Crystal & Symmetry & Case & Functional & Remark & Result & lab value \\
\hline
LT-PtTiGe & - & +1% biaxial strain in the (111) plane & HSE06 & - & calculated direct band gap 2.510 eV & - \\
Zr4Co7Ge6 & Im-3m & -1.5% uniaxial strain along [001] & PBE & - & DOS near E$_{F}$ (about ±0.4 eV) 0.541 states/eV per atom; E$_{strained}$ − E$_{unstrained}$ 2.311 meV per atom; uniaxial stress σ (positive in tension) -3.420 GPa & - \\
TiN & Fm$\bar{3}$m, no. 225 & on the lattice of HfN & SevenNet-0 (machine-learned potential) & - & G$_{H}$ 62.69 GPa; modulus of elasticity (Hill average) 156.0 GPa; stiffness matrix element C11 162.8 GPa; stiffness matrix element C12 70.81 GPa; stiffness matrix element C44 77.17 GPa; polycrystalline Poisson's ratio ν (Hill average) 0.244 & unstrained TiN (cubic, Fm-3m): shear modulus = 192 GPa, Poisson's ratio = 0.19; unstrained TiN (rock-salt, Fm-3m): Young's modulus = 466 GPa \\
Pb2GeSi5 & Cmm2 & +1.6% uniaxial strain along [001], other dimensions held & PBE & - & E$_{strained}$ − E$_{unstrained}$ 1.839 meV per atom; uniaxial stress σ (positive in tension) 1.456 GPa & - \\
BiTi$_{8}$O$_{7}$ & Cmmm, no. 65 & +1.2% biaxial strain in the (001) plane & MACE-MPA-0 (machine-learned potential) & - & volume per atom 12.9 Å³ per atom & - \\
ScAgSe$_{2}$ & I4$_{1}$/amd, no. 141 & - & WC & doubtful: it includes the strain energy of another functional's geometry & formation energy -1.06 eV atom⁻¹ & - \\
Zn$_{5}$CdS$_{5}$Se & P3m1, no. 156 & - & MACE-MPA-0 (machine-learned potential) & - & G$_{H}$ 26.87 GPa; modulus of elasticity (Hill average) 70.55 GPa; stiffness matrix element C11 99.67 GPa; stiffness matrix element C12 47.61 GPa; stiffness matrix element C13 36.86 GPa; stiffness matrix element C33 124.0 GPa & - \\
ZnSiO$_{3}$ & Ibam, no. 72 & -1% biaxial strain in the (100) plane & PBEsol & - & volume per atom 13.8 Å³ per atom & unstrained ZnSiO3 (C2/c): volume = 11.05 Å³/atom (diffraction) \\
VLi$_{2}$O$_{3}$ & Cc, no. 9 & spins ferromagnetic & revPBE & - & net spin moment 0.17 μ_B/atom & - \\
MoNbS4 & P-6m2 & +2.4% biaxial strain in the (0001) plane, other dimensions held & GFN1-xTB (tight binding) & - & DOS near E$_{F}$ (about ±0.2 eV) 0.779 states/eV per atom; E$_{strained}$ − E$_{unstrained}$ 10.32 meV per atom; mean in-plane stress (negative in compression) 3.730 GPa & - \\
ordered Zn$_{0.5}$Cd$_{0.5}$Rh$_{2}$O$_{4}$ & F$\bar{4}$3m, no. 216 & - & PBEsol & - & volume per atom 11.5 Å³ per atom & - \\
Ti$_{5}$SiN$_{8}$ & I$\bar{4}$, no. 82 & - & HSEsol & - & calculated direct band gap 2.242 eV & - \\
SnGeO$_{3}$ & C2/m, no. 12 & +1.5% biaxial strain in the (001) plane & r2SCAN+D3(BJ) & - & unit-cell parameter a 14.24 Å; lattice parameter b 3.017 Å; c lattice constant 7.567 Å; theoretical density 5.746 g cm⁻³; mean nearest-neighbour (NN) spacing 1.928 Å; minimum distance from Sn to its nearest neighbors 2.102 Å & - \\
ordered Zn$_{0.5}$Cd$_{0.5}$In$_{2}$O$_{4}$ & F$\bar{4}$3m, no. 216 & - & PBE & - & formation energy -1.47 eV atom⁻¹ & - \\
BaSrO2 & R-3m & -1.5% biaxial strain in the (0001) plane & PBE & doubtful & ε$_{s}$ 31.2 & - \\
ScLaS$_{2}$Cl$_{2}$ & R3m, no. 160 & at 6 GPa & PBE & - & volume per atom 22.1 Å³ per atom & - \\
InAl$_{2}$N$_{3}$ & Immm, no. 71 & - & PET-MAD-S 1.6 (machine-learned potential) & - & G$_{H}$ 144.2 GPa; modulus of elasticity (Hill average) 360.4 GPa; polycrystalline Poisson's ratio ν (Hill average) 0.249; isotropic aggregate V$_{P}$ 8.497 km/s; polycrystalline transverse sound velocity 4.911 km/s; elastic-constant Debye temperature T$_{D}$ 759.6 K & - \\
Ni$_{3}$Pd$_{4}$ & R$\bar{3}$m, no. 166 & spins alternating (11-20) planes & PBEsol & doubtful & DOS near E$_{F}$ (about ±0.4 eV) 1.791 states/eV per atom & - \\
ordered Si$_{0.375}$Ge$_{0.625}$ & Cm, no. 8 & +1.5% biaxial strain in the (001) plane, other dimensions held & MS2 & - & calculated direct band gap 0.515 eV & - \\
Hg$_{5}$CdTe$_{6}$ & C2, no. 5 & +1% biaxial strain in the (001) plane & GLLB-SC & - & electron effective mass m* 0.32 m0 & - \\
Cu$_{3}$Cd$_{3}$P$_{4}$ & P$\bar{4}$2m, no. 111 & at 2 GPa & PET-OMAD-S (machine-learned potential) & - & volume per atom 18.3 Å³ per atom & - \\
PbSi$_{3}$C$_{2}$Ge$_{2}$ & Cmm2, no. 35 & -2% uniaxial strain along [001] & r2SCAN+rVV10 & - & DOS near E$_{F}$ (about ±0.2 eV) 0.253 states/eV per atom & - \\
L12 Tl$_{3}$Y & - & - & PET-OMat-S (machine-learned potential) & - & formation energy -0.27 eV atom⁻¹ & - \\
MnCd3SeTe3 & Amm2 & at 4 GPa & HSE06 & - & calculated E$_{gap}$ 1.59 eV & - \\